First-principles data

compound  case  theory  remark  result  measured
beta-Ga2O3  -  PET-OMat-S (machine-learned potential)  -  average volume per atom 11.0 Å³ per atom  volume = 10.44 Å³/atom (273 K, diffraction)
Ge4S5Se3  sheet  rSCAN  doubtful  electron affinity (EA) 5.72 eV  -